First-principles data

At the r2SCAN meta-GGA level, Sb substituting for P in MgPt5P (space group P4/mmm) (1 in 4) shows an energy of substitution of 1.6 eV.
According to r2SCAN meta-GGA, strontium nickel phosphide (SrNi6P2) (space group P4/mmm) has a N(E) within ~0.4 eV of EF of 0.973 states/eV per atom, a near-EF spin polarization of -28.69 % and a largest single-site spin moment (m_max) of 0.783 μB.
According to r2SCAN meta-GGA, a neutral Sn vacancy defect (Vac_Sn) in a sheet of Sn3S4Se2 (simulation box of 36 atoms) has a vertical distance between the top and bottom atoms of 3.990 Å, an average displacement of first-nearest-neighbor atoms away from the defect site of -0.261 Å and a greatest distance moved by any host atom of 0.789 Å.
At the r2SCAN meta-GGA level, the (100) surface of Na2PtSe2 (space group Cmc21) (5.6 Å film) shows a surface energy σ of 1.0 J/m^2.
According to r2SCAN meta-GGA, the (100) surface of K2AgAuS2 (space group C2/m) (12.1 Å film) has a surface energy σ of 0.3 J/m^2.
According to r2SCAN meta-GGA, the (10-10) face of intermetallic CeSn (space group P63/mmc) (11.3 Å thick film) (remark: doubtful) has a N(E) within ~0.2 eV of EF of 4.956 states/eV per atom.
According to WC, the (1 0 0) face of zinc diphosphide (space group Pna21) (18.4 Å thick film) (remark: doubtful: it includes the strain energy of another functional's geometry) has a surface energy σ of 0.6 J/m^2.
According to vdW-DF-C09, a neutral Ta-on-Pd antisite in Ta2PdSe6 (space group C2/m) (45-atom cell, from the pure elements) (remark: doubtful: it includes the strain energy of another functional's geometry) has a formation energy of 0.5 eV.
According to r2SCAN meta-GGA, the (0 0 1) face of intermetallic Ir2In5 (space group C2/c) (3.8 Å thick film) has an avg. NN distance rNN of 2.705 Å, an extent of the slab's atomic coordinates along the surface normal of 4.844 Å and a minimum nearest-neighbour distance of 2.564 Å.
According to HSE06 hybrid DFT, a neutral O vacancy defect (Vac_O) (site 1 of 4) in NaAuS2O8 (space group P21/c) (simulation box of 48 atoms) has an average displacement of first-nearest-neighbor atoms away from the defect site of -0.102 Å and a greatest distance moved by any host atom of 0.351 Å.
According to r2SCAN+SOC, ordered Sr0.5Ca0.5PtAl3 (space group Amm2) has an E_form of -0.7 eV atom⁻¹.
At the r2SCAN0 level, substitutional Se on the Te site (Se_Te) in beryllium zinc telluride (BeZn3Te4) (space group P-43m) (1-in-16 replacement) shows a computed width of the largest electronic gap close to EF of 3.546 eV and a computed E_LUMO − E_HOMO of 3.546 eV.
According to r2SCAN meta-GGA, substitutional Zr on the Ba site (Zr_Ba) (9-fold site) in intermetallic Ba2CaAu (space group P4mm) (1-in-16 replacement) has a N(E) within ~0.4 eV of EF of 0.979 states/eV per atom.
According to MACE-MPA-0 (machine-learned potential), substitutional Ni on the Ag site (Ni_Ag) (next to 7 Ag, 2 Au and 2 Ga) in intermetallic Au3Ag7Ga (space group P3) (1-in-21 replacement) has an energy of substitution of 0.5 eV.
According to HISS, intermetallic SrCaPd6Ga (space group Cm) has a computed energy gap of 0.0 eV.
At the HSE06 hybrid DFT level, In6PSb5 (space group C2) shows a computed direct band gap of 0.322 eV.
According to DFT-LDA, the (10-10) face of intermetallic CoGa2Al6 (space group P-62m) (5.9 Å thick film) has a N(E) within ~0.2 eV of EF of 0.534 states/eV per atom.
According to HSE06 hybrid DFT, ordered Mg0.5Zn0.5O (space group Cmmm) has a computed width of the largest electronic gap close to EF of 3.661 eV and a computed E_LUMO − E_HOMO of 3.661 eV. In the lab, Mg0.5Zn0.5O (alloy, P63mc) shows a band gap of 4.5 eV (film).
At the optPBE-vdW level, Sn5Ge2Si5 (space group Pm) (remark: doubtful) shows a N(E) within ~0.4 eV of EF of 0.108 states/eV per atom.
At the r2SCAN meta-GGA level, the (10-10) face of 211 MAX phase Ta2AlC (8.0 Å thick film) shows a work function φ of 4.3 eV.
At the evGW0@r2SCAN level, beta-platinum dioxide (remark: doubtful: the step to a band edge, which was taken from another method's bands, may not hold here) shows a computed width of the largest electronic gap close to EF of 1.521 eV and a computed E_LUMO − E_HOMO of 1.521 eV. In experiments on PtO2 (P-3m1), the band gap is 1.3 eV (film, optical).
At the SevenNet-0 (machine-learned potential) level, neutral P on the Pd site (P_Pd) in barium palladium tin phosphide (BaPd4SnP2) (space group P4/mmm) (32-atom supercell, elemental reference states) shows a formation energy of 0.7 eV.
At the DFT (PBEsol) level, substitutional Zr on the Nb site (Zr_Nb) in intermetallic NbMoRu6 (space group P4/mmm) (1-in-4 replacement) shows an energy of substitution of -0.1 eV.
According to HSE06 hybrid DFT, the (1 1 0) face of cubic magnesium peroxide (6.8 Å thick film) has a computed direct band gap of 4.303 eV. As measured, MgO2 (Pa-3) has an optical gap of 4.41 eV (nanostructure, UV-Vis absorption).